Simulation summary

- ScNi<sub>2</sub> (Fd-3m), uniaxial strain ∥ [001]: +1%: r2SCAN+rVV10 volume per atom 13.3 Å³ per atom; vs measured: unstrained ScNi2 (Fd-3m): volume = 13.84 Å³/atom (diffraction)
- GdSCl (P4/nmm): DFT (PBEsol) volume per atom 20.7 Å³ per atom
- face-centered cubic Ar: HSE06+D3 volume per atom 44.4 Å³ per atom
- YLa<sub>2</sub>O<sub>4</sub>Cl (P4/mmm): SevenNet-l3i5 (machine-learned potential) volume per atom 19.0 Å³ per atom
- Li2NbF6 (P-31m): WC volume per atom 11.0 Å³ per atom; vs measured: volume = 10.95 Å³/atom (diffraction)
- Cd<sub>4</sub>Sn<sub>3</sub>S<sub>7</sub> (Imm2): PET-OMAD-S (machine-learned potential) volume per atom 21.3 Å³ per atom
- C<sub>2</sub>H<sub>8</sub>ClNOPb (P-1): HSE06+D3(BJ) volume per atom 12.9 Å³ per atom
- In<sub>8</sub>Sb<sub>2</sub>AsP<sub>3</sub> (Pm): DFT (r2SCAN) volume per atom 24.4 Å³ per atom
- V<sub>3</sub>Fe<sub>4</sub> (I4/mmm), -2% (001) biaxial strain: PET-OMat-S (machine-learned potential) volume per atom 11.9 Å³ per atom
- ordered Cd<sub>0.5</sub>Hg<sub>0.5</sub>S (P4/mmm): MACE-MPA-0 (machine-learned potential) volume per atom 21.5 Å³ per atom
- BaCuZn<sub>2</sub> (Cmcm), uniaxial strain ∥ [100]: +1.5%: PET-OMat-S (machine-learned potential) volume per atom 23.4 Å³ per atom
- SnGe<sub>5</sub> (Cm), at 2 gigapascals: PET-MAD-S 1.6 (machine-learned potential) volume per atom 24.2 Å³ per atom